Calculated properties

At the HSE level, Li2Cu2SeTe (P-6m2) shows a volume of 18.7 Å³/atom.

At the revTPSS level, Sc$_{2}$O (P$\bar{3}$m1, No. 164) shows a volume of 15.6 Å³/atom.

At the OFR2 level, CaO$_{2}$ (calcium dioxide) (Cmcm, No. 63) shows a volume of 13.7 Å³/atom.

At the r2SCAN+D3(BJ) level, Mg$_{6}$ZrO$_{8}$ (Fm$\bar{3}$m, No. 225) shows a volume of 10.4 Å³/atom.

At the GGA-PBEsol level, CdHg5Te6 (P3m1) shows a volume of 34.4 Å³/atom.

According to r²SCAN, SrCaNCl (P$\bar{3}$m1, No. 164) has a volume of 21.0 Å³/atom.

At the r²SCAN level, kesterite copper zinc tin sulphide ((001) in-plane biaxial strain of +2.4%) shows a volume of 20.2 Å³/atom. When unstrained Cu2ZnSnS4 (I-4) is measured, the volume is 20.02 Å³/atom (293 K, diffraction).

At the GGA-PBEsol level, LaIrSiO (P4/nmm, No. 129) shows a volume of 16.2 Å³/atom.

According to HSE, CoRhIn$_{2}$O$_{8}$ (P$\bar{1}$, No. 2) has a volume of 11.1 Å³/atom.

According to N12, MgHfO$_{3}$ (magnesium hafnate) (R3c, No. 161) has a volume of 11.0 Å³/atom.

At the rVV10 level, Pt₃TeSSe₄ (Cm, monoclinic) shows a volume of 22.3 Å³/atom.

According to r²SCAN, Ba3LaO4 (C2/m) (-4.5% biaxial strain in the (001) plane) has a volume of 18.9 Å³/atom.

At the HSE level, Ca$_{2}$NF (calcium nitride fluoride) (Fd$\bar{3}$m, No. 227) shows a volume of 15.5 Å³/atom.

At the r2SCAN+D3(BJ)-ATM level, Zr3S3SeTe2 (P31m) shows a volume of 26.4 Å³/atom.

At the OFR2 level, Ti$_{5}$Ta (P$\bar{6}$2m, No. 189) shows a volume of 17.2 Å³/atom.

At the rVV10 level, TiReS$_{3}$Se (P3m1, No. 156) shows a volume of 19.5 Å³/atom.